Computed values

| Formula | Space group | Case | Method | Remark | Result | observed |
|---|---|---|---|---|---|---|
| GeSb$_2$Te$_4$ | - | atomically thin sheet | HSE06@PBE | doubtful | electron affinity (EA) 4.70 eV | - |
| monoclinic YTaO$_4$ | P2$_1$/c | - | SevenNet-0 (machine-learned potential) | - | formation energy from the elements -3.28 eV per atom | YTaO4 (M' monoclinic, P2/c): formation enthalpy -3.571 eV/atom (powder, 298 K, oxide melt solution calorimetry with literature oxide enthalpies) |
| FePtPdNi | Pmmm | - | rSCAN | - | DOS within ~0.2 eV of E$_F$ 0.571 states/eV per atom; ⟨v$_F$⟩ 3.905 10⁵ m/s; electron spin polarization in an energy window around E$_F$ -55.22 %; largest single-site spin moment (m$_{max}$) 3.601 Bohr magnetons | - |
| monoclinic Li$_2$ZrO$_3$ | - | under biaxial strain of +3% in the (001) plane, other dimensions fixed | MACE-MPA-0+D3(BJ) (machine-learned potential) | - | E$_{strained}$ − E$_{unstrained}$ 14.10 meV atom⁻¹; average in-plane stress (tensile positive) 6.982 GPa | - |
| RbCdBr3 | P63/mmc | - | GGA-PBEsol | doubtful | hole effective mass (harmonic mean over directions) 0.855 m₀ | - |
| trigonal Sn$_6$SSe$_3$Te$_2$ | P3m1 | - | GGA-PBEsol | - | modulus of rigidity (Hill average) 31.28 GPa; Young's modulus E in the Hill approximation 78.48 GPa; polycrystalline Poisson's ratio ν (Hill average) 0.255; polycrystalline longitudinal elastic wave velocity v$_l$ 3.894 km s⁻¹; polycrystalline shear wave velocity 2.234 km s⁻¹; Debye temperature from elastic constants 245.4 K | - |
| orthorhombic Ca$_2$CdGe | Fmmm | -1% [001] uniaxial strain | PET-OMat-S (machine-learned potential) | - | volume 25.6 Å³ per atom | - |
| rhombohedral Mg$_2$Zn$_5$O$_7$ | R3m | - | GGA-PBE | - | a-axis lattice constant 3.272 Å; c 55.87 Å; volumetric mass density 4.690 g/cm³; average nearest-neighbour interatomic distance 1.997 Å | - |
| orthorhombic MoAg | Cmmm | - | PW91 | doubtful: it relaxed to a cell whose proportions differ from the given one's by over 8% | formation energy from the elements 0.49 eV per atom | - |
| Sr2HfRuO6 | P4/mmm, no. 123 | +3% biaxial strain in the (110) plane, other dimensions held | optB88-vdW | - | DOS within ~0.2 eV of E$_F$ 0.259 states/eV per atom; electron spin polarization in an energy window around E$_F$ -70.92 %; largest single-site spin moment (m$_{max}$) 1.342 Bohr magnetons | - |
| Ca3CTe | Pm-3m | -1.5% uniaxial strain along [001] | GGA-PBEsol | - | volume 24.1 Å³ per atom | - |
| rhombohedral Bi$_8$Te$_9$ | R$\bar{3}$m | - | r2SCAN+D3(BJ) | - | volume 35.0 Å³ per atom | volume 34.02 Å³/atom (diffraction) |
| tetragonal Sn$_2$Cd$_2$Se$_3$Te | P4/mmm | - | GGA-PBEsol | - | DOS within ~0.2 eV of E$_F$ 0.192 states/eV per atom | - |
| rhombohedral GaAlP$_2$ | R3m | same cell size and shape as GaAlAs$_2$ | GGA-PBE | - | elastic stiffness constant C$_{33}$ 110.9 GPa; elastic stiffness constant C$_{44}$ 39.00 GPa; polycrystalline Poisson's ratio ν (Hill average) 0.128; polycrystalline longitudinal elastic wave velocity v$_l$ 6.011 km s⁻¹; polycrystalline shear wave velocity 3.926 km s⁻¹; Debye temperature from elastic constants 446.3 K | - |
| hexagonal B$_2$NP | P$\bar{6}$m2 | - | HSE06@PBE | - | theoretical minimum direct band gap 0.759 eV | - |
| α-Sn | - | - | GFN1-xTB (tight binding) | - | modulus of rigidity (Hill average) 17.86 GPa; Young's modulus E in the Hill approximation 48.66 GPa; elastic stiffness constant C$_{11}$ 74.51 GPa; elastic stiffness constant C$_{12}$ 50.90 GPa; elastic stiffness constant C$_{44}$ 23.57 GPa; polycrystalline Poisson's ratio ν (Hill average) 0.362 | C11 69 GPa (inelastic neutron scattering), C12 29 GPa (diamond), C44 36.2 GPa (gray tin, 300 K); Sn (I41/amd): Poisson's ratio 0.33 (293 K, annealed); Sn (tetragonal, I41/amd): shear modulus 18.4 GPa; Sn (β, I41/amd): Young's modulus 54 GPa |
| rhombohedral Cd$_2$TiGeO$_6$ | R3 | (0001)-plane biaxial strain: +2% | GGA-PBE | - | ε$_{zz}$ (z normal to the (0001) plane) -1.734 % | - |
| GaIn2As3 | P3m1 | - | GGA-PBEsol | - | volume 26.4 Å³ per atom | - |
| hexagonal Ti$_3$Al | P6$_3$/mmc | - | GGA-PBEsol | - | lowest ω$_{opt}$(Γ) (< 0 if imaginary) 142.8 1/cm | - |
| monoclinic Hg$_4$ICl$_7$ | Pm | - | LDA | - | volumetric mass density 6.316 g/cm³; average nearest-neighbour interatomic distance 2.509 Å; cell length b 3.806 Å; c 9.752 Å; cell angle beta (conventional cell) 93.17 degrees | - |
| orthorhombic V$_2$B$_3$ | Cmcm | shear strain of +4.5% between the [001] and [010] directions | PET-OMat-S (machine-learned potential) | - | E$_{strained}$ − E$_{unstrained}$ 12.62 meV atom⁻¹; shear stress 10.83 GPa | - |
| rutile-type ZrO2 | P42/mnm | - | r²SCAN | - | theoretical bandgap energy 4.11 eV | ZrO2 (phase not stated): band gap 5.8 eV (indirect) |
| HfNbS4 | I-4m2 | at 5 GPa | GGA-PBEsol | - | volume 18.7 Å³ per atom | - |
| Gd2TiAlO6 | P4/mmm, no. 123 | - | GGA-PBEsol | - | largest single-site spin moment (m$_{max}$) 6.556 Bohr magnetons | - |